Q: What does mBEEF give for tetragonal RuLa₂Ca₂ (P4/mmm)?
A: The near-Fermi-level density of states (DOS, window half-width ≈ 0.2 eV) is 0.899 states/eV per atom.

Q: What does LDA give for triclinic Cd₅PbTe₂S₄ (P1)?
A: The reciprocal of the direction-averaged inverse hole effective mass is 0.799 m0.

Q: What does LDA give for hexagonal Ga₂Mn (P6/mmm) (remark: doubtful: it includes the strain energy of another functional's geometry)?
A: The heat of formation is 0.18 eV/atom.

Q: What does LDA give for cubic Zn₂Si (Fm-3m) (remark: doubtful)?
A: The near-Fermi-level density of states (DOS, window half-width ≈ 0.4 eV) is 0.274 states/eV per atom.

Q: What does PET-OMat-S (machine-learned potential) give for rhombohedral Nb₂HfSi₂C₅ (R3m)?
A: The minimum optical phonon frequency ω_min at the Γ point (imaginary modes negative) is 38.12 cm^-1.

Task: estimate the PBEsol result for orthorhombic AlGa₂InAs₄ (Pmm2) (-1.6% biaxial strain in the (001) plane).
Answer: minimum optical phonon frequency ω_min at the Γ point (imaginary modes negative) 50.11 cm^-1

Q: What does r2SCAN give for monoclinic Ga₂Al₃InN₆ (Cm)?
A: The max. Γ phonon freq. (computed cell) is 757.9 cm^-1 and the energy of mixing ΔE_mix (reference states: InGa₅N₆ and InAl₅N₆, both in space group P31m) is -7.966 meV per atom.

Q: What does PET-OMat-S (machine-learned potential) give for AgGaS2 (P3m1)?
A: The V/N is 19.5 Å³/atom.
In experiments on AgGaS2 (I-42d), the volume is 21.30 Å³/atom (diffraction).